Relaxed structures from a DFT study of Ir on Mo's site in MoS2 (P63/mmc)

They can include metastable forms and reference structures, such as a clean host or a free molecule. Learned potentials proposed many of the starting structures, and made any amorphous part.

A periodic cell (IrMo17S36, net moment 3 μB), relaxed in HSE06:
54
Lattice="9.5196 0 0 4.7598 8.2442 0 0 0 12.4361" pbc="T T T"
S 1.584 0.904 1.597
S 4.758 0.906 1.562
S 7.948 0.925 1.615
S 3.17 3.663 1.579
S 6.342 3.666 1.579
S 9.509 3.667 1.595
S 4.759 6.409 1.579
S 7.945 6.419 1.553
S 11.095 6.416 1.56
Mo 3.204 1.829 3.109
Mo 6.3 1.833 3.109
Ir 9.543 1.845 3.111
Mo 4.755 4.577 3.109
Mo 7.906 4.626 3.109
Mo 11.119 4.611 3.109
Mo 6.373 7.279 3.109
Mo 9.512 7.322 3.109
Mo 12.67 7.286 3.109
S 1.583 0.905 4.621
S 7.949 0.924 4.603
S 3.17 3.663 4.639
S 6.343 3.665 4.639
S 9.509 3.667 4.622
S 4.759 6.408 4.639
S 4.758 0.905 4.657
S 7.945 6.418 4.665
S 11.097 6.416 4.658
S 3.174 1.833 7.794
S 6.347 1.833 7.794
S 9.52 1.833 7.794
S 4.76 4.581 7.794
S 7.934 4.581 7.794
S 11.107 4.581 7.794
S 6.347 7.329 7.794
S 9.521 7.33 7.795
S 12.693 7.33 7.793
Mo 1.59 0.92 9.328
Mo 4.764 0.921 9.328
Mo 7.938 0.92 9.328
Mo 3.177 3.668 9.328
Mo 6.351 3.668 9.328
Mo 9.524 3.668 9.328
Mo 4.764 6.417 9.328
Mo 7.937 6.416 9.328
Mo 11.111 6.416 9.328
S 3.174 1.833 10.862
S 6.348 1.832 10.862
S 9.521 1.832 10.861
S 4.76 4.581 10.861
S 7.934 4.58 10.862
S 11.107 4.58 10.862
S 6.347 7.329 10.862
S 9.521 7.329 10.861
S 12.694 7.329 10.862

A periodic cell (IrMo17S36, net moment 1 μB), relaxed in HSE06 with forces of up to 0.13 eV/Å left:
54
Lattice="9.5196 0 0 4.7598 8.2442 0 0 0 12.4361" pbc="T T T"
S 9.512 3.802 1.527
S 7.928 6.424 1.548
S 1.498 0.882 1.633
S 4.737 0.906 1.558
S 3.145 3.63 1.581
S 6.365 3.642 1.589
S 4.75 6.327 1.563
S 11.11 6.446 1.565
S 8.085 0.966 1.681
Mo 3.156 1.794 3.11
Mo 6.295 1.799 3.11
Ir 9.631 2.099 3.11
Mo 4.74 4.524 3.11
Mo 7.934 4.634 3.109
Mo 11.09 4.619 3.109
Mo 6.314 7.192 3.109
Mo 12.727 7.237 3.109
Mo 9.501 7.34 3.11
S 8.085 0.965 4.538
S 1.499 0.882 4.587
S 3.145 3.63 4.638
S 6.366 3.642 4.63
S 4.738 0.906 4.662
S 9.512 3.802 4.692
S 4.749 6.327 4.655
S 7.928 6.424 4.67
S 11.111 6.446 4.653
S 3.171 1.826 7.792
S 6.347 1.826 7.792
S 9.519 1.83 7.794
S 4.758 4.573 7.794
S 7.93 4.577 7.795
S 11.106 4.578 7.794
S 6.344 7.325 7.794
S 9.519 7.325 7.794
S 12.693 7.326 7.793
Mo 1.588 0.916 9.328
Mo 4.763 0.915 9.327
Mo 7.937 0.916 9.328
Mo 3.175 3.661 9.328
Mo 6.348 3.661 9.328
Mo 9.522 3.665 9.328
Mo 4.762 6.41 9.327
Mo 7.935 6.413 9.328
Mo 11.11 6.413 9.327
S 3.171 1.826 10.863
S 6.347 1.826 10.863
S 9.519 1.83 10.861
S 4.758 4.573 10.861
S 7.93 4.577 10.86
S 11.107 4.578 10.861
S 6.344 7.324 10.861
S 9.52 7.325 10.861
S 12.694 7.325 10.862

A periodic cell (IrMo17S36, charge +2, net moment 1 μB), relaxed in DD-RSH-CAM with forces of up to 0.14 eV/Å left:
54
Lattice="9.5196 0 0 4.7598 8.2442 0 0 0 12.4361" pbc="T T T"
S 9.518 3.762 1.54
S 1.501 0.912 1.626
S 4.756 0.925 1.574
S 8.021 0.916 1.626
S 3.161 3.639 1.574
S 6.363 3.64 1.573
S 4.758 6.352 1.559
S 7.936 6.425 1.551
S 11.1 6.43 1.558
Mo 3.16 1.815 3.112
Mo 6.352 1.815 3.111
Ir 9.519 2.035 3.113
Mo 4.76 4.544 3.109
Mo 7.945 4.616 3.11
Mo 11.091 4.608 3.11
Mo 6.33 7.234 3.107
Mo 12.703 7.243 3.104
Mo 9.513 7.344 3.11
S 1.502 0.909 4.599
S 4.757 0.925 4.647
S 8.02 0.912 4.593
S 3.161 3.643 4.645
S 6.363 3.641 4.647
S 9.518 3.761 4.68
S 4.755 6.35 4.656
S 7.933 6.427 4.668
S 11.102 6.432 4.658
S 3.174 1.825 7.794
S 6.348 1.825 7.794
S 9.521 1.831 7.796
S 4.761 4.576 7.796
S 7.935 4.579 7.795
S 11.107 4.578 7.795
S 6.348 7.326 7.794
S 9.52 7.326 7.796
S 12.696 7.325 7.794
Mo 1.59 0.917 9.328
Mo 4.764 0.916 9.329
Mo 7.939 0.917 9.327
Mo 3.178 3.663 9.326
Mo 6.352 3.662 9.326
Mo 9.524 3.666 9.326
Mo 4.765 6.413 9.328
Mo 7.937 6.414 9.328
Mo 11.111 6.414 9.326
S 3.172 1.827 10.862
S 6.349 1.828 10.861
S 9.521 1.832 10.859
S 4.761 4.575 10.857
S 7.933 4.579 10.858
S 11.109 4.58 10.858
S 6.347 7.328 10.861
S 9.522 7.325 10.86
S 12.694 7.327 10.859

A periodic cell (IrMo17S36, charge +1), relaxed in DD-RSH-CAM:
54
Lattice="9.5196 0 0 4.7598 8.2442 0 0 0 12.4361" pbc="T T T"
S 9.521 3.807 1.528
S 1.467 0.91 1.65
S 4.755 0.927 1.576
S 3.151 3.633 1.579
S 6.374 3.633 1.58
S 4.757 6.317 1.555
S 7.929 6.436 1.552
S 11.104 6.443 1.557
S 8.056 0.911 1.651
Mo 3.153 1.806 3.11
Mo 6.359 1.806 3.109
Ir 9.519 2.107 3.109
Mo 4.758 4.523 3.11
Mo 7.957 4.63 3.109
Mo 11.082 4.622 3.109
Mo 6.3 7.203 3.109
Mo 12.727 7.213 3.108
Mo 9.511 7.35 3.109
S 1.467 0.909 4.57
S 4.756 0.927 4.643
S 8.056 0.91 4.567
S 3.151 3.633 4.64
S 6.375 3.633 4.638
S 9.521 3.806 4.69
S 4.757 6.317 4.662
S 7.93 6.435 4.667
S 11.105 6.443 4.661
S 3.172 1.826 7.793
S 6.348 1.825 7.794
S 9.52 1.83 7.796
S 4.761 4.572 7.796
S 7.933 4.577 7.796
S 11.108 4.577 7.795
S 6.347 7.326 7.795
S 9.521 7.326 7.796
S 12.695 7.324 7.795
Mo 1.59 0.916 9.328
Mo 4.764 0.916 9.328
Mo 7.939 0.916 9.328
Mo 3.178 3.661 9.328
Mo 6.352 3.661 9.328
Mo 9.524 3.665 9.327
Mo 4.765 6.41 9.328
Mo 7.938 6.413 9.328
Mo 11.112 6.413 9.328
S 3.173 1.826 10.862
S 6.348 1.825 10.862
S 9.52 1.83 10.86
S 4.761 4.572 10.86
S 7.933 4.577 10.859
S 11.108 4.577 10.86
S 6.346 7.325 10.861
S 9.521 7.326 10.86
S 12.695 7.324 10.861

A periodic cell (IrMo17S36, net moment 1 μB), relaxed in DD-RSH-CAM with forces of up to 0.14 eV/Å left:
54
Lattice="9.5196 0 0 4.7598 8.2442 0 0 0 12.4361" pbc="T T T"
S 4.762 0.903 1.545
S 9.519 3.806 1.521
S 3.153 3.631 1.585
S 6.368 3.635 1.587
S 4.76 6.33 1.561
S 7.929 6.432 1.559
S 11.106 6.435 1.562
S 1.474 0.932 1.661
S 8.043 0.926 1.661
Mo 3.206 1.789 3.109
Mo 6.313 1.797 3.11
Ir 9.511 2.099 3.109
Mo 4.756 4.527 3.109
Mo 7.942 4.624 3.109
Mo 11.097 4.616 3.109
Mo 6.306 7.217 3.109
Mo 12.722 7.221 3.108
Mo 9.511 7.345 3.109
S 1.475 0.93 4.558
S 8.043 0.925 4.558
S 3.153 3.631 4.633
S 6.369 3.636 4.632
S 4.761 0.902 4.674
S 9.518 3.806 4.697
S 4.76 6.329 4.656
S 7.928 6.431 4.659
S 11.108 6.435 4.656
S 3.173 1.826 7.793
S 6.349 1.826 7.793
S 9.521 1.83 7.795
S 4.761 4.573 7.794
S 7.933 4.577 7.795
S 11.109 4.577 7.795
S 6.346 7.326 7.794
S 9.521 7.326 7.795
S 12.696 7.325 7.794
Mo 1.59 0.917 9.328
Mo 4.765 0.916 9.328
Mo 7.939 0.916 9.328
Mo 3.178 3.661 9.328
Mo 6.351 3.661 9.328
Mo 9.524 3.664 9.328
Mo 4.765 6.41 9.327
Mo 7.937 6.413 9.328
Mo 11.112 6.413 9.327
S 3.173 1.826 10.863
S 6.349 1.826 10.863
S 9.521 1.83 10.861
S 4.761 4.573 10.861
S 7.932 4.577 10.86
S 11.109 4.577 10.86
S 6.346 7.325 10.862
S 9.522 7.325 10.861
S 12.696 7.324 10.861

A periodic cell (IrMo17S36, charge -1), relaxed in DD-RSH-CAM:
54
Lattice="9.5196 0 0 4.7598 8.2442 0 0 0 12.4361" pbc="T T T"
S 1.827 0.733 1.39
S 7.871 0.936 1.529
S 4.797 0.89 1.559
S 3.074 3.655 1.621
S 6.3 3.707 1.616
S 8.015 6.299 1.584
S 4.744 6.383 1.571
S 11.103 6.359 1.61
S 9.452 3.498 1.821
Ir 9.722 1.349 2.858
Mo 6.443 7.268 3.049
Mo 3.162 1.75 3.079
Mo 6.268 1.898 3.109
Mo 4.697 4.571 3.128
Mo 9.544 7.303 3.128
Mo 12.674 7.361 3.086
Mo 7.843 4.592 3.231
Mo 11.027 4.583 3.217
S 8.037 1.097 4.495
S 1.635 0.829 4.574
S 4.76 0.901 4.648
S 4.762 6.447 4.605
S 3.11 3.614 4.661
S 6.244 3.676 4.698
S 7.938 6.448 4.685
S 11.15 6.47 4.666
S 9.46 3.9 4.869
S 3.169 1.826 7.788
S 6.343 1.827 7.788
S 9.517 1.825 7.788
S 4.752 4.578 7.786
S 7.926 4.574 7.786
S 11.102 4.577 7.784
S 6.341 7.323 7.79
S 9.518 7.323 7.787
S 12.689 7.327 7.787
Mo 1.587 0.913 9.325
Mo 4.761 0.914 9.323
Mo 7.933 0.916 9.324
Mo 3.17 3.664 9.322
Mo 6.343 3.664 9.323
Mo 9.519 3.663 9.318
Mo 4.757 6.41 9.322
Mo 7.933 6.407 9.32
Mo 11.106 6.409 9.322
S 3.172 1.83 10.855
S 6.342 1.829 10.856
S 9.517 1.829 10.859
S 4.752 4.575 10.857
S 7.93 4.572 10.856
S 11.098 4.574 10.857
S 6.343 7.316 10.853
S 9.516 7.32 10.855
S 12.687 7.323 10.858

A periodic cell (IrMo17S36, charge -2, net moment 1 μB), relaxed in DD-RSH-CAM:
54
Lattice="9.5196 0 0 4.7598 8.2442 0 0 0 12.4361" pbc="T T T"
S 1.812 0.745 1.406
S 4.781 0.876 1.544
S 7.818 0.904 1.499
S 3.101 3.654 1.622
S 6.329 3.708 1.62
S 8.014 6.297 1.587
S 4.75 6.385 1.572
S 11.089 6.359 1.586
S 9.489 3.452 1.861
Ir 9.641 1.267 2.85
Mo 3.199 1.768 3.078
Mo 6.244 1.875 3.097
Mo 4.717 4.58 3.126
Mo 6.443 7.269 3.054
Mo 9.541 7.302 3.128
Mo 12.648 7.342 3.079
Mo 7.878 4.591 3.233
Mo 11.063 4.63 3.219
S 7.996 1.063 4.494
S 1.633 0.864 4.561
S 4.761 6.448 4.606
S 4.756 0.893 4.658
S 3.142 3.609 4.652
S 6.269 3.671 4.684
S 7.94 6.448 4.686
S 11.143 6.482 4.69
S 9.486 3.861 4.869
S 3.173 1.823 7.783
S 6.347 1.824 7.784
S 9.521 1.822 7.782
S 4.757 4.576 7.779
S 7.932 4.57 7.778
S 11.105 4.572 7.776
S 6.344 7.32 7.784
S 9.521 7.32 7.781
S 12.694 7.323 7.782
Mo 1.591 0.91 9.321
Mo 4.764 0.911 9.319
Mo 7.937 0.913 9.321
Mo 3.174 3.661 9.318
Mo 6.348 3.66 9.319
Mo 9.523 3.66 9.313
Mo 4.761 6.407 9.318
Mo 7.936 6.403 9.315
Mo 11.11 6.404 9.316
S 3.175 1.827 10.853
S 6.347 1.826 10.854
S 9.521 1.825 10.857
S 4.757 4.572 10.855
S 7.935 4.568 10.853
S 11.103 4.57 10.855
S 6.348 7.314 10.852
S 9.52 7.315 10.852
S 12.69 7.319 10.854

A periodic cell (IrMo17S36, charge -3), relaxed in DD-RSH-CAM:
54
Lattice="9.5196 0 0 4.7598 8.2442 0 0 0 12.4361" pbc="T T T"
S 1.785 0.836 1.447
S 4.764 0.882 1.511
S 7.746 0.872 1.454
S 3.146 3.701 1.611
S 6.356 3.722 1.608
S 7.996 6.328 1.583
S 11.058 6.339 1.577
S 4.766 6.421 1.566
S 9.513 3.431 1.885
Ir 9.527 1.211 2.848
Mo 3.277 1.849 3.079
Mo 6.222 1.875 3.079
Mo 4.749 4.615 3.119
Mo 6.445 7.321 3.059
Mo 9.527 7.316 3.123
Mo 12.605 7.329 3.062
Mo 7.901 4.611 3.226
Mo 11.108 4.623 3.214
S 1.611 0.975 4.519
S 7.922 1.017 4.502
S 4.763 6.484 4.601
S 4.763 0.902 4.677
S 3.192 3.667 4.659
S 6.299 3.681 4.67
S 7.93 6.476 4.683
S 11.126 6.472 4.684
S 9.506 3.859 4.856
S 3.173 1.843 7.765
S 6.348 1.844 7.766
S 9.518 1.842 7.759
S 4.762 4.6 7.758
S 7.934 4.59 7.758
S 11.109 4.591 7.753
S 6.345 7.342 7.767
S 9.523 7.34 7.76
S 12.695 7.341 7.759
Mo 1.586 0.933 9.303
Mo 4.765 0.931 9.302
Mo 7.937 0.927 9.304
Mo 3.176 3.683 9.3
Mo 6.352 3.68 9.301
Mo 9.526 3.679 9.294
Mo 4.761 6.429 9.302
Mo 7.938 6.422 9.297
Mo 11.112 6.422 9.297
S 3.174 1.848 10.836
S 6.349 1.847 10.838
S 9.519 1.844 10.842
S 4.761 4.595 10.837
S 7.936 4.588 10.836
S 11.105 4.591 10.838
S 6.351 7.339 10.837
S 9.522 7.334 10.833
S 12.69 7.337 10.841

A periodic cell (IrMo17S36, charge -3), relaxed in DD-RSH-CAM with forces of up to 0.15 eV/Å left:
54
Lattice="9.5196 0 0 4.7598 8.2442 0 0 0 12.4361" pbc="T T T"
S 1.806 0.779 1.398
S 4.771 0.892 1.526
S 7.805 0.913 1.48
S 3.113 3.675 1.603
S 6.338 3.727 1.604
S 8.01 6.324 1.565
S 4.756 6.409 1.557
S 11.079 6.369 1.572
S 9.489 3.474 1.834
Ir 9.624 1.275 2.839
Mo 6.447 7.296 3.041
Mo 3.201 1.796 3.067
Mo 6.235 1.884 3.078
Mo 4.725 4.603 3.109
Mo 9.534 7.322 3.111
Mo 12.642 7.358 3.059
Mo 7.889 4.618 3.215
Mo 11.064 4.633 3.2
S 7.976 1.061 4.482
S 1.632 0.889 4.55
S 4.754 0.91 4.645
S 3.153 3.634 4.64
S 4.762 6.472 4.587
S 6.279 3.686 4.666
S 7.94 6.471 4.675
S 11.137 6.491 4.665
S 9.489 3.887 4.84
S 3.166 1.839 7.779
S 6.349 1.845 7.785
S 9.523 1.843 7.786
S 4.76 4.595 7.781
S 7.923 4.588 7.778
S 11.109 4.593 7.783
S 6.345 7.342 7.785
S 9.524 7.337 7.784
S 12.686 7.337 7.779
Mo 1.59 0.929 9.313
Mo 4.759 0.931 9.31
Mo 7.942 0.923 9.313
Mo 3.179 3.68 9.309
Mo 6.347 3.684 9.311
Mo 9.522 3.687 9.307
Mo 4.758 6.43 9.31
Mo 7.938 6.419 9.308
Mo 11.111 6.421 9.311
S 3.171 1.843 10.838
S 6.345 1.847 10.834
S 9.523 1.846 10.839
S 4.76 4.593 10.838
S 7.928 4.586 10.842
S 11.106 4.59 10.838
S 6.348 7.334 10.833
S 9.522 7.335 10.836
S 12.686 7.332 10.844

A periodic cell (IrMo17S36, charge +3), relaxed in DD-RSH-CAM with forces of up to 0.14 eV/Å left:
54
Lattice="9.5196 0 0 4.7598 8.2442 0 0 0 12.4361" pbc="T T T"
S 1.532 0.912 1.622
S 4.759 0.921 1.582
S 7.996 0.924 1.62
S 3.169 3.649 1.575
S 6.355 3.653 1.574
S 9.514 3.728 1.568
S 4.758 6.381 1.56
S 7.94 6.414 1.556
S 11.098 6.415 1.567
Mo 3.167 1.824 3.116
Mo 6.345 1.827 3.116
Ir 9.522 1.963 3.129
Mo 4.758 4.563 3.111
Mo 7.924 4.606 3.118
Mo 11.103 4.594 3.115
Mo 6.343 7.253 3.107
Mo 9.512 7.332 3.115
Mo 12.693 7.268 3.103
S 1.537 0.903 4.616
S 4.759 0.923 4.65
S 7.987 0.912 4.609
S 3.172 3.657 4.651
S 6.348 3.656 4.656
S 9.516 3.733 4.67
S 4.753 6.377 4.657
S 7.935 6.423 4.672
S 11.103 6.424 4.657
S 3.175 1.826 7.795
S 6.345 1.825 7.795
S 9.52 1.83 7.795
S 4.759 4.58 7.796
S 7.935 4.58 7.794
S 11.104 4.578 7.793
S 6.348 7.325 7.793
S 9.517 7.327 7.795
S 12.694 7.325 7.792
Mo 1.592 0.919 9.322
Mo 4.765 0.917 9.325
Mo 7.939 0.919 9.319
Mo 3.178 3.667 9.319
Mo 6.354 3.666 9.318
Mo 9.524 3.668 9.318
Mo 4.766 6.419 9.323
Mo 7.938 6.417 9.323
Mo 11.111 6.416 9.319
S 3.171 1.829 10.85
S 6.348 1.83 10.849
S 9.519 1.831 10.845
S 4.76 4.578 10.843
S 7.932 4.58 10.848
S 11.106 4.582 10.847
S 6.346 7.331 10.849
S 9.52 7.324 10.849
S 12.689 7.33 10.846

A periodic cell (IrMo17S36, charge -1, net moment 2 μB), relaxed in DD-RSH-CAM:
54
Lattice="9.5196 0 0 4.7598 8.2442 0 0 0 12.4361" pbc="T T T"
S 1.75 0.804 1.457
S 7.773 0.838 1.455
S 4.758 0.882 1.555
S 3.134 3.672 1.623
S 6.373 3.685 1.625
S 7.984 6.332 1.59
S 11.059 6.341 1.588
S 4.764 6.379 1.565
S 9.508 3.503 1.818
Ir 9.525 1.34 2.832
Mo 3.211 1.811 3.092
Mo 6.285 1.826 3.091
Mo 4.75 4.579 3.128
Mo 6.405 7.294 3.065
Mo 9.519 7.31 3.131
Mo 12.641 7.31 3.066
Mo 7.924 4.612 3.233
Mo 11.088 4.616 3.224
S 1.581 0.937 4.539
S 7.95 0.97 4.526
S 4.759 6.442 4.61
S 4.758 0.899 4.654
S 3.177 3.636 4.67
S 6.321 3.642 4.677
S 7.92 6.472 4.692
S 11.13 6.476 4.682
S 9.512 3.901 4.873
S 3.171 1.827 7.789
S 6.347 1.827 7.789
S 9.519 1.826 7.789
S 4.759 4.578 7.787
S 7.93 4.575 7.787
S 11.106 4.575 7.786
S 6.344 7.325 7.79
S 9.52 7.324 7.788
S 12.693 7.326 7.789
Mo 1.589 0.915 9.326
Mo 4.763 0.914 9.323
Mo 7.937 0.915 9.326
Mo 3.176 3.664 9.323
Mo 6.349 3.663 9.323
Mo 9.522 3.663 9.319
Mo 4.763 6.41 9.323
Mo 7.936 6.408 9.321
Mo 11.109 6.409 9.322
S 3.175 1.83 10.856
S 6.344 1.829 10.857
S 9.52 1.829 10.86
S 4.758 4.575 10.858
S 7.934 4.573 10.857
S 11.103 4.574 10.857
S 6.347 7.319 10.856
S 9.519 7.32 10.855
S 12.691 7.32 10.857

A periodic cell (IrMo17S36, charge +1, net moment 2 μB), relaxed in DD-RSH-CAM with forces of up to 0.13 eV/Å left:
54
Lattice="9.5196 0 0 4.7598 8.2442 0 0 0 12.4361" pbc="T T T"
S 7.94 6.419 1.546
S 1.601 0.88 1.571
S 4.766 0.913 1.562
S 8.017 0.965 1.638
S 3.154 3.656 1.57
S 6.326 3.671 1.563
S 9.494 3.699 1.571
S 4.755 6.393 1.562
S 11.102 6.421 1.558
Mo 3.178 1.813 3.104
Mo 6.309 1.856 3.105
Ir 9.651 1.909 3.103
Mo 4.739 4.568 3.104
Mo 7.88 4.622 3.104
Mo 11.09 4.598 3.103
Mo 6.354 7.264 3.103
Mo 9.517 7.327 3.104
Mo 12.693 7.281 3.102
S 1.601 0.879 4.637
S 4.766 0.912 4.646
S 8.017 0.963 4.569
S 3.153 3.656 4.638
S 6.327 3.671 4.645
S 9.494 3.699 4.635
S 4.754 6.393 4.645
S 11.104 6.421 4.648
S 7.94 6.419 4.661
S 3.172 1.83 7.792
S 6.345 1.83 7.792
S 9.518 1.831 7.794
S 4.757 4.578 7.794
S 7.931 4.579 7.793
S 11.104 4.58 7.792
S 6.345 7.327 7.793
S 9.518 7.328 7.793
S 12.691 7.328 7.792
Mo 1.589 0.919 9.326
Mo 4.763 0.919 9.326
Mo 7.936 0.919 9.325
Mo 3.174 3.667 9.325
Mo 6.348 3.666 9.325
Mo 9.522 3.667 9.325
Mo 4.761 6.415 9.326
Mo 7.936 6.415 9.325
Mo 11.108 6.416 9.325
S 3.171 1.83 10.859
S 6.345 1.831 10.859
S 9.518 1.832 10.857
S 4.757 4.578 10.857
S 7.931 4.579 10.858
S 11.104 4.58 10.858
S 6.344 7.327 10.858
S 9.519 7.327 10.858
S 12.69 7.328 10.858

A periodic cell (IrMo17S36, net moment 1 μB), relaxed in DD-RSH-CAM:
54
Lattice="9.5196 0 0 4.7598 8.2442 0 0 0 12.4361" pbc="T T T"
S 1.586 0.903 1.597
S 4.758 0.906 1.562
S 7.947 0.924 1.615
S 3.17 3.663 1.579
S 6.343 3.665 1.58
S 9.509 3.669 1.594
S 4.758 6.409 1.58
S 7.946 6.419 1.553
S 11.095 6.417 1.56
Mo 3.204 1.828 3.109
Mo 6.3 1.832 3.11
Ir 9.543 1.845 3.112
Mo 4.755 4.577 3.109
Mo 7.907 4.627 3.109
Mo 11.119 4.611 3.109
Mo 6.374 7.279 3.109
Mo 9.512 7.323 3.109
Mo 12.669 7.286 3.109
S 1.585 0.904 4.622
S 7.948 0.924 4.604
S 3.17 3.663 4.639
S 6.343 3.665 4.639
S 9.509 3.669 4.623
S 4.758 6.409 4.639
S 4.758 0.905 4.657
S 7.946 6.419 4.665
S 11.096 6.417 4.658
S 3.173 1.833 7.794
S 6.347 1.833 7.794
S 9.52 1.833 7.795
S 4.76 4.581 7.794
S 7.934 4.58 7.794
S 11.107 4.581 7.794
S 6.347 7.329 7.794
S 9.52 7.33 7.795
S 12.693 7.33 7.794
Mo 1.591 0.92 9.328
Mo 4.764 0.921 9.328
Mo 7.938 0.921 9.328
Mo 3.177 3.668 9.328
Mo 6.351 3.668 9.328
Mo 9.524 3.668 9.328
Mo 4.764 6.417 9.328
Mo 7.937 6.416 9.328
Mo 11.111 6.416 9.328
S 3.174 1.832 10.862
S 6.348 1.832 10.862
S 9.52 1.832 10.861
S 4.76 4.58 10.861
S 7.934 4.58 10.861
S 11.107 4.58 10.861
S 6.347 7.329 10.861
S 9.521 7.329 10.861
S 12.694 7.329 10.861

A periodic cell (IrMo17S36, net moment 1 μB), relaxed in HSE06 with forces of up to 0.18 eV/Å left:
54
Lattice="9.5196 0 0 4.7598 8.2442 0 0 0 12.4361" pbc="T T T"
S 1.707 0.845 1.521
S 11.096 6.42 1.545
S 4.779 0.905 1.562
S 3.135 3.663 1.585
S 6.275 3.706 1.561
S 4.746 6.445 1.586
S 7.947 6.397 1.56
S 7.999 1.006 1.662
S 9.478 3.556 1.662
Ir 9.748 1.69 3.109
Mo 3.198 1.806 3.109
Mo 6.269 1.913 3.108
Mo 4.712 4.604 3.109
Mo 7.817 4.6 3.109
Mo 11.086 4.63 3.109
Mo 6.388 7.315 3.109
Mo 9.531 7.313 3.109
Mo 12.644 7.316 3.11
S 7.998 1.006 4.557
S 9.477 3.558 4.557
S 3.135 3.663 4.634
S 4.747 6.445 4.632
S 1.707 0.844 4.697
S 4.78 0.906 4.656
S 6.274 3.706 4.657
S 7.947 6.398 4.659
S 11.095 6.42 4.674
S 3.172 1.836 7.795
S 6.345 1.836 7.793
S 9.518 1.834 7.794
S 4.754 4.585 7.794
S 7.931 4.582 7.793
S 11.101 4.583 7.793
S 6.343 7.33 7.795
S 9.518 7.331 7.795
S 12.689 7.334 7.793
Mo 1.589 0.92 9.328
Mo 4.763 0.921 9.327
Mo 7.936 0.922 9.328
Mo 3.173 3.67 9.328
Mo 6.347 3.67 9.327
Mo 9.522 3.667 9.328
Mo 4.76 6.418 9.328
Mo 7.936 6.415 9.328
Mo 11.108 6.417 9.328
S 3.172 1.837 10.861
S 6.344 1.837 10.862
S 9.518 1.835 10.862
S 4.754 4.585 10.862
S 7.93 4.582 10.862
S 11.101 4.584 10.863
S 6.343 7.33 10.86
S 9.518 7.332 10.861
S 12.689 7.334 10.863

A periodic cell (IrMo17S36, net moment 1 μB), relaxed in DD-RSH-CAM with forces of up to 0.18 eV/Å left:
54
Lattice="9.5196 0 0 4.7598 8.2442 0 0 0 12.4361" pbc="T T T"
S 1.709 0.844 1.521
S 11.096 6.42 1.545
S 4.779 0.904 1.562
S 3.135 3.663 1.585
S 6.275 3.705 1.561
S 4.746 6.445 1.587
S 7.948 6.398 1.559
S 7.997 1.005 1.661
S 9.477 3.558 1.661
Ir 9.746 1.691 3.109
Mo 3.199 1.806 3.109
Mo 6.268 1.911 3.108
Mo 4.712 4.604 3.109
Mo 7.817 4.601 3.109
Mo 11.086 4.63 3.109
Mo 6.389 7.314 3.109
Mo 9.53 7.313 3.109
Mo 12.645 7.317 3.11
S 7.996 1.006 4.558
S 9.476 3.56 4.558
S 3.135 3.663 4.633
S 4.747 6.446 4.631
S 1.709 0.843 4.697
S 4.78 0.906 4.656
S 6.275 3.705 4.656
S 7.947 6.399 4.659
S 11.095 6.42 4.674
S 3.171 1.836 7.795
S 6.345 1.836 7.794
S 9.518 1.834 7.795
S 4.754 4.585 7.794
S 7.931 4.582 7.794
S 11.101 4.583 7.793
S 6.343 7.33 7.795
S 9.518 7.331 7.795
S 12.688 7.334 7.793
Mo 1.589 0.92 9.328
Mo 4.763 0.921 9.327
Mo 7.936 0.922 9.328
Mo 3.173 3.67 9.328
Mo 6.347 3.67 9.327
Mo 9.522 3.667 9.328
Mo 4.76 6.418 9.328
Mo 7.936 6.415 9.328
Mo 11.108 6.417 9.328
S 3.172 1.837 10.86
S 6.344 1.837 10.861
S 9.518 1.835 10.861
S 4.754 4.585 10.861
S 7.93 4.582 10.862
S 11.101 4.584 10.863
S 6.343 7.33 10.86
S 9.517 7.332 10.861
S 12.689 7.334 10.863
